{"formula": "Tl3VSe4", "sg": "I-43m", "xc": "phonons at Γ and the response to a field (r2SCAN+rVV10)", "static permittivity, as AMSET was given it": 20.6, "polar phonon's effective energy [meV]": 13}
{"formula": "hawleyite (cadmium monosulfide)", "xc": "r2SCAN+rVV10", "volume [Å³/atom]": 25.0, "lab value": "volume = 24.81 Å³/atom (diffraction)"}